{"formula": "cubic InN", "xc": "r2SCANh", "volume per atom [Å³/atom]": 15.4, "experiment": "InN (P63mc): volume = 15.39 Å³/atom (diffraction)"}
{"formula": "Cs2SnBr3ClI2", "sg": "Fmm2", "xc": "r2SCAN+D3(BJ)-ATM+SOC", "volume per atom [Å³/atom]": 38.2}
{"formula": "In3Al2P2Sb3", "sg": "R3m", "xc": "r2SCAN", "volume per atom [Å³/atom]": 29.0}
{"formula": "Mo5Ge2Si3", "sg": "P4/mmm", "xc": "PBEsol", "volume per atom [Å³/atom]": 14.2}
{"formula": "CdSbI", "sg": "P21/m", "xc": "rVV10", "volume per atom [Å³/atom]": 39.3}
{"formula": "D022 TaAl3", "case": "(001) in-plane biaxial strain of -1%", "xc": "EAM (force field)", "volume per atom [Å³/atom]": 16.8, "experiment": "unstrained TaAl3 (I4/mmm): volume = 15.75 Å³/atom (293 K, diffraction)"}
{"formula": "RbHS", "sg": "Cmcm", "case": "at 3 GPa, started as Cmcm", "xc": "LDA", "volume per atom [Å³/atom]": 19.7}
{"formula": "Ti3MoSi2", "sg": "Cmmm", "xc": "r2SCAN", "volume per atom [Å³/atom]": 14.9}
{"formula": "Au5Al", "sg": "Cmmm", "xc": "HSE12s", "volume per atom [Å³/atom]": 17.1}
{"formula": "CoPtNiAl3", "sg": "P4mm", "xc": "r2SCAN", "volume per atom [Å³/atom]": 12.5}
{"formula": "Be2CdZn2S5", "sg": "R3m", "case": "(11-20) in-plane biaxial strain of +3%", "xc": "r2SCAN+D4", "volume per atom [Å³/atom]": 19.0}
{"formula": "Ti5Ir", "sg": "Cmmm", "xc": "MACE-MPA-0 (machine-learned potential)", "volume per atom [Å³/atom]": 16.1}
{"formula": "Ca2SCl2", "sg": "R-3m", "xc": "r2SCAN+D3(BJ)", "volume per atom [Å³/atom]": 25.5}
{"formula": "Ca4TeSeF4", "sg": "Cmmm", "xc": "r2SCAN+D3(BJ)", "volume per atom [Å³/atom]": 18.2}
{"formula": "CuAgSn", "sg": "R-3m", "xc": "PBEsol", "volume per atom [Å³/atom]": 18.8}
{"formula": "Ga6N2P3As", "sg": "P3m1", "case": "(0001) in-plane biaxial strain of +3%", "xc": "MACE-MPA-0 (machine-learned potential)", "volume per atom [Å³/atom]": 18.8}